Computed values

formula & space group & experimental value & functional & result \\
\hline
Cu$_{2}$MgGeTe$_{4}$ & I-42m, tetragonal & - & r2SCAN+rVV10 & volume 28.1 Å³/atom \\
Ca$_{3}$Si$_{2}$O$_{7}$ (tricalcium disilicate) & P2$_{1}$/c, monoclinic & volume 13.51 Å³/atom (diffraction) & DFT-r2SCAN & volume 13.4 Å³/atom \\
In$_{3}$S$_{4}$ & Fd-3m, cubic & - & anisotropic Eliashberg theory in r2SCAN & superconducting temperature by anisotropic Eliashberg theory in r2SCAN, with any correction for spin-orbit coupling 13.0 K \\
Sc$_{3}$HfSi$_{8}$ & Pmm2, orthorhombic & - & DFT-r2SCAN & formation energy -0.53 eV/atom \\